DFT results

According to r²SCAN+rVV10, a (011) slab of orthorhombic rubidium copper tantalum sulfide (Rb2CuTaS4) (space group Fddd, no. 70) has a surface formation energy of 0.24 J m-2.
At the DFT (r2SCAN) level, keatite (silica) (space group P43212, no. 96) shows an atomic volume of 13.6 Å³/atom. Measurements on it find a volume of 13.34 Å³/atom (diffraction).
According to DFT (r2SCAN), monoclinic MgTeO4 (space group P21/c, no. 14) has an atomic volume of 11.2 Å³/atom.
At the r²SCAN+rVV10 level, BeSiSb2 (space group I-42d) shows an atomic volume of 24.3 Å³/atom.
At the DFT (r2SCAN) level, a dilute solid solution of platinum in trigonal divanadium carbide (V2C) (space group P-3m1, no. 164) shows a V-site substitutional solution enthalpy of Pt of 1.18 eV, a heat of solution of platinum on the vanadium sublattice at the solubility limit of 2.30 eV, a misfit volume of substitutional platinum on the vanadium sublattice of 2.1 Å3 and a binding energy E_bind of the Pt–vacancy pair (Pt on the V sublattice) of 1.68 eV.
According to DFT (r2SCAN), tetragonal copper tantalum niobium sulfide (Cu6TaNbS8) (space group P-4m2, no. 115) has a bulk modulus K of 43 GPa.
According to B3LYP, triclinic Ga3Al8BP12 (space group P1, no. 1) has a formation energy from the elements of -0.76 eV/atom.
According to DFT (r2SCAN), orthorhombic Cs2TiAs2O8 (space group Pnma, no. 62) has an atomic volume of 19.9 Å³/atom.
According to DFT (r2SCAN), tetragonal intermetallic Co5Ru11 (space group P4/mmm, no. 123) (remark: the magnetic order is undecided) has a maximum local magnetic moment of 1.84 μB, a magnetic polarization J of 0.09 T, an abs(P(EF)) of 3 % and an energy of the lowest non-ferromagnetic order relative to the ferromagnetic state of -20 meV per magnetic atom.
According to DFT (r2SCAN), rhombohedral intermetallic Mn4Fe3Al (space group R-3m, no. 166) has a mean surface energy of the equilibrium morphology of 1.88 J m-2, an equilibrium crystal shape (ECS) flatness of 1.07, an elongation of the Wulff shape of 1, a sphericity of the equilibrium crystal shape of 0.96 and an energy of formation for a particle 5 nanometres in size of 0.235 eV/atom.
According to r²SCAN+U, a (1-10) slab of triclinic gadolinium copper oxide (Gd3CuO6) (space group P-1, no. 2) has a surface formation energy of 0.90 J m-2.
According to DFT (r2SCAN), monoclinic gallium aluminum oxide (Ga2Al4O9) (space group C2/m, no. 12) has a formation energy from the elements of -2.89 eV/atom.
At the GW (G₀W₀@r²SCAN) level, Sr4Al6O12Se (space group I-43m) (start: r²SCAN) shows a calculated bandgap of 5.42 eV.
According to DFT (r2SCAN), Pt7Ag (space group Fm-3m) has a formation energy from the elements of -0.01 eV/atom.
At the DFT (r2SCAN) level, V_{O} (q = 0) in gamma-dicalcium silicate (space group Pnma, no. 62) (O-rich regime) shows an E_form of 6.36 eV.
At the DFT (PBEsol) level, a (100) slab of monoclinic copper zirconium telluride (Cu2ZrTe3) (space group C2/m, no. 12) shows a surface formation energy of 0.31 J m-2.
According to hybrid DFT (HSE06), zinc-blende calcium oxide has a calculated bandgap of 4.73 eV. Experimentally, CaO (Fm-3m) has a band gap of 7.0 eV.
According to r²SCAN+rVV10, a (101) slab of tetragonal yttrium palladium silicide (YPd2Si2) (space group I4/mmm, no. 139) has a WF of 3.51 eV.
At the DFT (r2SCAN) level, rhombohedral barium strontium manganese oxide (Ba24Sr7MnO32) (space group R3m, no. 160) shows a shear modulus μ of 31 GPa and a Young's modulus (Y) of 81 GPa.
At the r²SCAN+rVV10 level, orthorhombic KBaAsO4 (space group Pnma, no. 62) shows a bulk modulus K of 57 GPa.
According to r²SCAN+rVV10, monoclinic tantalum tungsten sulfide (TaWS4) (space group Pm, no. 6) has an exfoliation energy (E_exf) of 24.4 meV/Å².
At the r²SCAN+rVV10 level, orthorhombic potassium barium niobium sulfide (KBaNbS4) (space group Pnma, no. 62) shows a calculated bandgap of 2.38 eV.
At the DFT (r2SCAN) level, monoclinic lutetium uranium oxide (Lu2UO6) (space group P2/c, no. 13) shows a formation energy from the elements of -3.69 eV/atom.
At the DFT (r2SCAN) level, monoclinic Rb2InGe4As7 (space group Cm, no. 8) shows a shear modulus μ of 15 GPa and a Young's modulus (Y) of 36 GPa.
According to DFT (r2SCAN), cubic scandium zirconium oxide (ScZr3O) (space group Pm-3m, no. 221) has a magnetization M of 0.00 μB per atom.
According to DFT (r2SCAN), RbAgIn (space group P21/m) has a density of 4.90 g/cm³, an E_hull (compound itself excluded from the hull) of 36 meV/atom, an energy of cohesion of 2.12 eV/atom and a N(EF) of 0.30 per eV per atom.
At the r²SCAN+rVV10 level, B3 calcium selenide shows a density of 2.84 g/cm³ and an energy of cohesion of 4.45 eV/atom. Experimentally, CaSe (Fm-3m) has a cohesive energy of 185 kcal/mol. Experimentally, CaSe (cubic, Fm-3m) has a density of 3.8 g/cm³ (298 K).
At the DFT (r2SCAN) level, AlTi2O5 (space group Cmcm) shows a formation energy from the elements of -3.27 eV/atom.
According to r²SCAN+rVV10, tetragonal intermetallic Ba9In4 (space group I4/m, no. 87) (remark: the magnetic order is undecided) has a maximum local magnetic moment of 0.07 μB, a magnetic polarization J of 0.01 T and an abs(P(EF)) of 8 %.
According to DFT (r2SCAN), a (041) slab of orthorhombic intermetallic La2Cu2Ag (space group Cmmm, no. 65) has a surface formation energy of 0.88 J m-2.
At the hybrid DFT (HSE06) level, AgInMo2O8 (space group P2/c) shows a calculated bandgap of 3.33 eV. Measurements on AgInMo2O8 (phase not stated) find an optical gap of 2.25 eV (powder, nanostructure, hydrothermal nanosheets, UV-vis diffuse reflectance).
According to DFT (r2SCAN), a (11-4) slab of monoclinic intermetallic Cu11In9 (space group P2/m, no. 10) has a WF of 4.38 eV.